DFT results

[PET-OMat-S (machine-learned potential)] Hg2STe [P3m1], +1% uniaxial strain along [0001]: lowest zone-center optical phonon frequency (negative if imaginary) = 27.80 cm⁻¹
[DFT (PBE)] Bi2AlIn [R-3m, no. 166], ε_[0001] = +1.5%, uniaxial: computed energy gap = 0.0 eV
[DFT-LDA] AlBAs2 [Pmma, no. 51]: ΔH_f = 0.4 eV/atom
[DFT (PBEsol)] zinc-blende aluminium arsenide [F-43m, no. 216], -0.8% isotropic strain within the (110) plane: computed smallest direct gap = 1.938 eV; vs measured: unstrained AlAs (F-43m): smallest direct gap = 3.13 eV
[DFT (PBE)] NiBSi9C9 [P3m1, no. 156]: ΔH_f = 0.0 eV/atom
[B3LYP] zinc-blende CdTe [F-43m], -2.4% biaxial strain in the (001) plane: computed energy gap = 1.5 eV; vs measured: unstrained CdTe (zincblende, F-43m): band gap = 1.4 eV
[MACE-MPA-0 (machine-learned potential)] Pb3SSe2 [P-3m1, no. 164]: V/N = 29 Å3/atom
[DFT (PBEsol)] NiPtCoFe [Pmmm, no. 47], +2.4% isotropic strain within the (010) plane: magnetic moment per atom = 1.4 μB per atom; vs measured: unstrained Fe0.25Co0.25Ni0.25Pt0.25 (alloy, Fm-3m): saturation moment per atom = 1.464 μB (magnetization isotherm at 50 K)
[revPBE] AlGaAsSb [Pmm2, no. 25], at the lattice parameters of GaAlPSb: computed smallest direct gap = 0.547 eV
[PBE+U] Li2TmNiO4 [P3121]: V/N = 12 Å3/atom
[PET-OMat-S+D3(BJ) (machine-learned potential)] chalcopyrite CuInSe2 [I-42d]: lowest zone-center optical phonon frequency (negative if imaginary) = 48.29 cm⁻¹
[DFT (PBE)] CuWO4 [P-1]: a-axis length = 4.853 Å, length of lattice vector b = 4.940 Å, lattice constant c = 6.058 Å, D_calc = 7.260 g/cm^3, ⟨d_NN⟩ = 1.869 Å, shortest O–X distance (X in the first shell) = 1.794 Å; vs measured: a = 4.709, b = 5.845, c = 4.884 Å (triclinic cuproscheelite, powder x-ray diffraction, on the paper's own axes), density = 7.79 g/cm³ (distorted wolframite, single crystal, X-ray density, X-ray diffraction)